First-principles data

At the HSE06 level, the gallium aluminum antimonide GaAlSb₂ (space group R3m) shows a theoretical band gap of 0.82 eV. At the r2SCAN+rVV10 level, YBiTeSe (space group R3m) shows a theoretical band gap of 0.00 eV. At the HSE06 level, the copper indium tungsten oxide CuInW₂O₈ (space group P2) shows a theoretical band gap of 1.52 eV. At the HSE06@PBE level, wurtzite CdTe (pressurized to 0.5 GPa) shows a theoretical band gap of 1.34 eV. As measured, CdTe (wurtzite, P63mc) has a band gap of 1.53 eV (nanostructure, micro-photoluminescence). According to GW (G0W0@PBEsol), zinc-blende ZnSe ((001) biaxial strain, ε = -4.5%) has a theoretical band gap of 2.06 eV. As measured, unstrained ZnSe (F-43m) has a band gap of 2.8 eV (0 K). At the PBEsol level, In4AsSb3 (space group R3m) shows a theoretical band gap of 0.00 eV. At the LDA level, the lithium arsenide Li₂As₃ (space group C2/m) shows a theoretical band gap of 0.48 eV. At the HSE06@PBE level, HgZn4S3Se2 (space group Cm) (-1% biaxial strain in the (0001) plane) shows a theoretical band gap of 1.08 eV. At the PBE0@PBE level, Ga₂PCl (space group P6̄m2) shows a theoretical band gap of 2.09 eV. According to HSE06@PBE, InAlO3 (space group R32) (-2.25% biaxial strain in the (11-20) plane) has a theoretical band gap of 4.00 eV. At the HSE06@PBE level, NaBiGe₂P₄ (space group I4̄) shows a theoretical band gap of 0.44 eV. According to r2SCAN, the indium gallium aluminum antimonide InGa₂AlSb₄ (space group Cm) has a theoretical band gap of 0.41 eV. According to LDA, Sc₂In₂AlGaN₆ (space group Pm) has a theoretical band gap of 1.40 eV. At the PBE+D3 level, 2H-GaAs shows a theoretical band gap of 0.23 eV. Experimentally, GaAs (zincblende, F-43m) has a band gap of 1.42 eV (300 K, spectroscopic ellipsometry). At the optB86b-vdW level, a two-dimensional (2D) nanosheet of vanadium molybdenum sulfide VMoS₄ (at the lattice parameters of NbMoS₄) shows a theoretical band gap of 0.00 eV. At the HSE06@PBE level, Si₂N₂O (space group Cmc2₁) ((001)-plane biaxial strain: +2.4%, cell clamped out of plane) shows a theoretical band gap of 6.11 eV.